Simulation summary

* Ni3AgSn3 (Cm): MACE-MPA-0 (machine-learned potential) (remark: without LO-TO splitting) top zone-centre optical mode 221 cm-1
* tetragonal TiTaNiGe5 (#123): GGA-PBEsol heat of formation -0.06 eV per atom
* hexagonal Pd2Si3 (#194), on the lattice of Pd2Ge3: PET-OMAD-S (machine-learned potential) incompressibility 89 GPa
* tetragonal PbSiAs2 (#122), on the lattice of CdSiAs2: r²SCAN calculated E_gap 0.00 eV
* monoclinic C6H5NO3 (#11), at 1 GPa: optB86b-vdW conduction-band effective mass 1.89 m0
* trigonal PbCd2S3 (#156): r²SCAN calculated E_gap 1.77 eV
* trigonal MgCdZn4Se6 (#156), -1.5% uniaxial strain along [1-100]: GLLB-SC calculated E_gap 1.82 eV
* Ta2Nb4As3Bi3 (Cm), -1.5% biaxial strain in the (100) plane: GGA-PBEsol volume 19.5 Å^3/atom
* rhombohedral ordered SrSi0.5Ge0.5H6 (#166), +2.4% biaxial strain in the (0001) plane, other dimensions held: r²SCAN conduction-band effective mass 0.33 m0
* monoclinic NbAl6 (#12): HSE heat of formation -0.13 eV per atom
* monoclinic ordered Sn0.2Ge0.8Te (#12): MVS calculated E_gap 0.00 eV
* trigonal In4Bi (#164), +3.6% shear strain between [0001] and [11-20]: r²SCAN optical reflectivity at a wavelength of 589 nm 85.47 %, refractive index n (λ = 589 nm) 1.653, extinction coefficient κ (λ = 589 nm) 6.202, refractive index n (λ = 193 nm) 0.162, extinction coefficient κ (λ = 193 nm) 1.902
* triclinic C8H6N2O2S4 (#2), at 1.5 GPa: HSE06+D3 longest center-to-vertex distance in the S coordination polyhedron 1.738 Å, relative change in volume ΔV/V0 -9.568 %
* 6R-tantalum(IV) selenide, at 4.5 GPa: r²SCAN+D3(BJ)-ATM electronic DOS in a window of about ±0.2 eV centered on the Fermi energy 0.542 states/eV per atom
* orthorhombic calcium scandium oxide (CaSc2O4) (#62): r²SCAN lattice constant a 9.465 Å, cell parameter along the b axis 3.147 Å, unit cell dimension c 11.13 Å, calculated density 3.886 g/cc, avg. NN distance rNN 2.144 Å, shortest O–neighbor distance in the first coordination shell 2.063 Å [experimental value: a = 9.453, b = 3.141, c = 11.123 Å (diffraction, on the paper's own axes), density = 3.89 g/cm³]
* Cd2Hg3S2Te3 (Cm): r²SCAN volume 31.2 Å^3/atom
* hexagonal AuRhO2 (#194): GGA-PBEsol volume 12.7 Å^3/atom
* tetragonal Gd3TiO (#115): GGA-PBEsol (remark: doubtful) electronic DOS in a window of about ±0.4 eV centered on the Fermi energy 1.144 states/eV per atom, G_Hill 42.65 GPa, Young's modulus (Voigt–Reuss–Hill average) 107.8 GPa, c11 118.8 GPa, c12 49.48 GPa, c13 55.17 GPa
* SrCaZnP2 (Cmc21), -1% biaxial strain in the (001) plane: PBEsol0 calculated lowest direct band-gap energy E_dir 2.435 eV
* orthorhombic C2Cl4N3P (#63), at 1.5 GPa: TASK (remark: doubtful) mh* (harmonic average over directions) 1.851 m0
* hexagonal hafnium(III) nitride (HfN) (#194), started as NiAs type: revTPSS electronic DOS in a window of about ±0.2 eV centered on the Fermi energy 0.391 states/eV per atom, avg. Fermi velocity vF 4.851 10⁵ m/s, total-energy difference E − E_P63/mmc 354.6 meV/atom
* hexagonal RbBeP (#194): r²SCAN calculated E_gap 1.12 eV
* monoclinic CsGaSe2 (#15): SevenNet-l3i5+D3(BJ) (machine-learned potential) (remark: without LO-TO splitting) top zone-centre optical mode 268 cm-1
* tetragonal Fe2NiB (#82), +1.5% uniaxial strain along [100]: HSE net spin moment 1.56 μB per atom